Task: estimate the DFT-PBEsol result for ScBiO3 [Cm].
Answer: volumetric mass density 7.284 g/cc, average distance from each atom to its closest neighbor 2.119 Å, length of lattice vector a 13.22 Å, cell length b 3.309 Å, c-axis lattice parameter 7.042 Å and lattice parameter β (conventional cell) 116.6 °

Task: estimate the DFT-PBEsol result for MgCdCoO3 [P3m1].
Answer: volumetric mass density 5.220 g/cc, average distance from each atom to its closest neighbor 2.006 Å, length of lattice vector a 3.345 Å, c-axis lattice parameter 15.99 Å and average Co-site bond length (4 nearest neighbors) 1.961 Å

Task: estimate the DFT-r2SCAN result for CuAu-ordered Ga2PAs.
Answer: volumetric mass density 4.747 g/cc, average distance from each atom to its closest neighbor 2.393 Å, length of lattice vector a 3.930 Å, c-axis lattice parameter 5.557 Å and average Ga-site bond length (4 nearest neighbors) 2.407 Å

Q: What does DFT-PBEsol give for Mg2CdZnO4 [C2/m]?
A: The volumetric mass density is 5.741 g/cc, the average distance from each atom to its closest neighbor is 2.149 Å, the length of lattice vector a is 10.72 Å, the cell length b is 6.205 Å, the c-axis lattice parameter is 7.575 Å and the lattice parameter β (conventional cell) is 90.16 °.

Task: estimate the DFT-PBEsol result for Ni4Al3Pt [Im-3m].
Answer: volumetric mass density 8.793 g/cc, average distance from each atom to its closest neighbor 2.502 Å, length of lattice vector a 5.778 Å and average Pt-site bond length (8 nearest neighbors) 2.502 Å

Q: What does DFT-PBEsol give for NaAuTe [P6_3/mmc]?
A: The volumetric mass density is 7.383 g/cc, the average distance from each atom to its closest neighbor is 2.916 Å, the length of lattice vector a is 4.629 Å, the c-axis lattice parameter is 8.425 Å and the average Na-site bond length (6 nearest neighbors) is 3.403 Å.
As measured, NaAuTe (P63/mmc) has a = 4.567, c = 8.483 Å (diffraction).

Task: estimate the DFT-PBEsol result for InAl5P6 [Pmm2].
Answer: volumetric mass density 2.845 g/cc, average distance from each atom to its closest neighbor 2.378 Å, length of lattice vector a 3.914 Å, cell length b 11.75 Å, c-axis lattice parameter 5.526 Å and average P-site bond length (4 nearest neighbors) 2.398 Å

Task: estimate the DFT-PBEsol result for TiWO5 [Pmn2_1].
Answer: volumetric mass density 5.644 g/cc, average distance from each atom to its closest neighbor 1.814 Å, length of lattice vector a 3.791 Å, cell length b 3.852 Å, c-axis lattice parameter 12.56 Å and average Ti-site bond length (5 nearest neighbors) 1.955 Å

Task: estimate the DFT-PBE result for rutile-type WO2.
Answer: volumetric mass density 10.56 g/cc, average distance from each atom to its closest neighbor 1.984 Å, length of lattice vector a 5.008 Å, c-axis lattice parameter 2.707 Å and average W-site bond length (6 nearest neighbors) 2.036 Å
Experimentally, WO2 (MoO2 type, monoclinic, P21/c) has a density of 10.82 g/cm³ (X-ray).

Q: What does rVV10 give for B3N2As [P6_3/mmc]?
A: The volumetric mass density is 2.982 g/cc, the average distance from each atom to its closest neighbor is 1.685 Å, the length of lattice vector a is 2.918 Å, the c-axis lattice parameter is 20.44 Å and the average As-site bond length (3 nearest neighbors) is 1.685 Å.

Q: What does DFT-PBEsol give for Ba2CeSnO6 [P4/mmm]?
A: The volumetric mass density is 6.669 g/cc, the average distance from each atom to its closest neighbor is 2.278 Å, the length of lattice vector a is 6.033 Å, the c-axis lattice parameter is 4.306 Å and the average Sn-site bond length (6 nearest neighbors) is 2.089 Å.

Task: estimate the DFT-PBEsol result for W2AlN [P6_3/mmc].
Answer: volumetric mass density 13.42 g/cc, average distance from each atom to its closest neighbor 2.321 Å, length of lattice vector a 2.811 Å, c-axis lattice parameter 14.78 Å and average W-site bond length (3 nearest neighbors) 2.168 Å

Q: What does DFT-PBEsol give for ScTiPt2 [Amm2]?
A: The volumetric mass density is 11.98 g/cc, the average distance from each atom to its closest neighbor is 2.644 Å, the length of lattice vector a is 4.355 Å, the cell length b is 3.083 Å, the c-axis lattice parameter is 9.973 Å and the average Ti-site bond length (9 nearest neighbors) is 2.807 Å.

Q: What does DFT-PBE give for ZnTaO3 [Pm-3m]?
A: The volumetric mass density is 7.680 g/cc, the average distance from each atom to its closest neighbor is 2.162 Å, the length of lattice vector a is 3.992 Å and the average Zn-site bond length (12 nearest neighbors) is 2.823 Å.

Q: What does rev-vdW-DF2 give for MoSbI [P-6m2]?
A: The volumetric mass density is 7.886 g/cc, the average distance from each atom to its closest neighbor is 2.792 Å, the length of lattice vector a is 3.429 Å, the c-axis lattice parameter is 14.25 Å and the average Sb-site bond length (3 nearest neighbors) is 2.775 Å.

Q: What does DFT-PBE give for Ag2AlGaSe4 [I-42m]?
A: The volumetric mass density is 5.119 g/cc and the average distance from each atom to its closest neighbor is 2.501 Å.